In$_{5}$Al$_{3}$P$_{7}$As [Cm, No. 8], biaxial ε$_{∥}$ = +1.5%, (001) plane / GFN1-xTB (tight binding) / total energy per atom referenced to zero strain: 2.525 meV per atom / average of the two in-plane principal stresses (tension taken as positive): 1.090 GPa
Pb$_{2}$BiTaO$_{6}$ [Pmm2, No. 25] / PBE / electron band mass: 0.56 m0
CdGa [Pnma] / r²SCAN+rVV10 / D(E) averaged from about 0.2 eV below to about 0.2 eV above E$_{F}$: 0.335 states/eV per atom
Ag$_{2}$CuSn [P2$_{1}$/m, No. 11], under biaxial strain of +2.4% in the (001) plane, other dimensions fixed / PBE / average distance from each atom to its closest neighbor: 2.835 Å / shortest Sn–neighbor distance in the first coordination shell: 2.787 Å / maximum first-shell bond length around tin: 3.275 Å
In$_{2}$Ga$_{3}$AlN$_{6}$ [Cm, No. 8] / MACE-MPA-0+D3(BJ) (machine-learned potential) / enthalpy of formation: -0.57 eV atom⁻¹
Mg$_{3}$ZrHf$_{2}$O$_{9}$ [P4/mmm, No. 123] / PBEsol / cell volume per atom: 13.3 Å^3/atom
LiHS [Pmc21], -3% uniaxial strain along [010] / PBEsol / average high-frequency dielectric constant: 3.342 / isotropically averaged refractive index n(λ → ∞): 1.828
ZrNbN$_{2}$ [P$\bar{6}$m2, No. 187], under uniaxial strain of +1.5% in the [11$\bar{2}$0] direction / PBE / softest optical mode frequency at q = 0 (negative if unstable): 147.1 cm^-1
LuNiP [F$\bar{4}$3m, No. 216] / PBE+U (remark: without LO-TO splitting) / maximum zone-center phonon frequency (no LO-TO splitting): 230 cm^-1
TaNbN2 [Cm] / LDA / cell volume per atom: 11.1 Å^3/atom
GeSi3O8 [Immm], +2.25% biaxial strain in the (001) plane / HSE06@PBE / computed smallest valence-to-conduction band gap at the same k-point: 5.350 eV
CrW$_{2}$CN$_{2}$ [Amm2, No. 38], +1% axial strain along [100] at fixed cross-section / PBE / D(E) averaged from about 0.2 eV below to about 0.2 eV above E$_{F}$: 0.515 states/eV per atom / total energy per atom referenced to zero strain: 2.747 meV per atom / σ (uniaxial, tension positive): 8.764 GPa
PbSb$_{2}$Te$_{4}$, 2D slab / GLLB-SC / computed band-gap energy: 1.36 eV
SnSb$_{2}$S$_{2}$Te$_{2}$, 2D slab, biaxial in-plane strain ε = +1% / PBEsol / total energy per atom referenced to zero strain: 1.271 meV per atom / average in-plane stress (tensile positive): 1.035 N/m
β-Ag2Te [P21/c] / PBE / cell volume per atom: 23.4 Å^3/atom [experiment: volume 22.61 Å³/atom (diffraction)]
ThCr2Si2-type YIr$_{2}$Si$_{2}$, at a pressure of 6 GPa / SevenNet-0 (machine-learned potential) (remark: without LO-TO splitting) / maximum zone-center phonon frequency (no LO-TO splitting): 450 cm^-1